Crystal & Symmetry & Case & Functional & Remark & Result & experiment \\
\hline
sodium silver aluminum chloride (NaAg₂AlCl₆) & R3, rhombohedral & biaxially strained by +2.4% in the (101̄0) plane & DFT (PBEsol) & - & mean electron mass 0.33 m_e & - \\
Yb2O2S & P-3m1 & at 6 GPa & hybrid DFT (HSE06) & - & volume 14.7 Å³/atom & - \\
CaVO$_{2}$ & C2/m, #12 & - & PBEsol+SOC & - & largest spin moment on one atom 2.233 μB; largest orbital moment on one atom, in size 0.028 μB & - \\
Ta$_{2}$Al$_{3}$ & Cmcm, #63 & external pressure of 5 GPa & PET-OMat-S (machine-learned potential) & - & volume 16.0 Å³/atom & - \\
ZrTi$_{2}$Pt$_{2}$NiGe$_{3}$ & Cm, #8 & - & DFT (r2SCAN) & - & volume 17.3 Å³/atom & - \\
V$_{5}$Ge$_{3}$ & P6$_{3}$/mcm, #193 & ε$_{biax}$ = -1.5% in the (0001) plane & DFT (PBEsol) & - & net moment 0.10 μB/atom & - \\
SrPbHf$_{2}$O$_{6}$ & Pmma, #51 & Pmma ordered phase, 67% dissimilar pairs & OFR2 & - & reflectance at 589 nm 17.03 %; refractive index at 589 nm 2.405; extinction coefficient at 589 nm 0.000; refractive index at 193 nm 2.353; extinction coefficient at 193 nm 1.705 & - \\
CTe$_{2}$ & Pbcn, #60 & external pressure of 0.5 GPa & HSE06+D3(BJ) & - & mean electron mass 0.42 m_e & - \\
SrRhGaO6 & P312 & - & PET-OMat-S (machine-learned potential) & - & volume 14.0 Å³/atom & - \\
CaBeAsH & P3m1, #156 & - & DFT (r2SCAN) & - & energy of formation -0.86 eV/atom & - \\
Zr$_{2}$ZnAl & Pmmm, #47 & - & DFT (LDA) & - & energy of formation -0.38 eV/atom & - \\
InAl$_{2}$ & I4/mmm, #139 & - & RPA@r²SCAN & doubtful: it includes the strain energy of another functional's geometry & energy of formation 0.13 eV/atom & - \\
Zr$_{3}$PtNiAgAl$_{3}$ & P$\bar{6}$2c, #190 & - & DFT (r2SCAN) & - & calculated band gap 0.00 eV & - \\
L12 Pt$_{3}$In & - & uniaxial [110] strain of +0.8% & DFT (r2SCAN) & - & volume 16.3 Å³/atom & unstrained Pt3In (Pm-3m): volume = 15.86 Å³/atom (diffraction) \\
Ba5YC6 & C2/m & +0.75% uniaxial strain along [010] & DFT (PBEsol) & - & volume 22.4 Å³/atom & - \\
Zr$_{4}$C$_{2}$NO & R$\bar{3}$m, #166 & - & WC & - & density of states within about 0.2 eV of the Fermi level 0.338 states/eV per atom & - \\
MnCoGe & Pnma, #62 & sheared by +1.12% between the [100] and [001] axes & SOGGA & - & net moment 1.21 μB/atom & unstrained MnCoGe (TiNiSi type, Pnma): saturation moment per atom = 1.38 μB (approximate) \\
Nb$_{2}$WGe$_{2}$ & P4/mbm, #127 & - & DFT (r2SCAN) & - & elastic constant C33 275.0 GPa; elastic constant C44 133.2 GPa; Poisson's ratio (Hill average) 0.282; longitudinal speed of sound in a polycrystal 5.720 km/s; transverse speed of sound in a polycrystal 3.152 km/s; elastic Debye temperature 413.6 K & - \\
La2GaAl2Pb & P-6m2 & - & PET-MAD-S 1.6 (machine-learned potential) & - & volume 25.9 Å³/atom & - \\
SbGaCl6 & R-3 & - & hybrid DFT (HSE06) & - & calculated band gap 2.91 eV & - \\
Pb$_{3}$Sn$_{2}$Se$_{5}$ & I4/mmm, #139 & - & PET-OMat-S (machine-learned potential) & - & volume 29.2 Å³/atom & - \\
SrMnP & P4/nmm & at 4.5 GPa & PBEsol+SOC & - & net moment 0.52 μB/atom & - \\
wurtzite InAs & - & uniaxial [0001] strain of +2% & PBE0 & doubtful: the result may have an error that comes from the set-up or the analysis & energy relative to the unstrained cell 2.409 meV/atom; uniaxial stress, positive in tension 2.119 GPa & - \\
SiSb4Te7 & P-3m1 & - & vdW-DF3-opt2 & - & volume 31.2 Å³/atom & - \\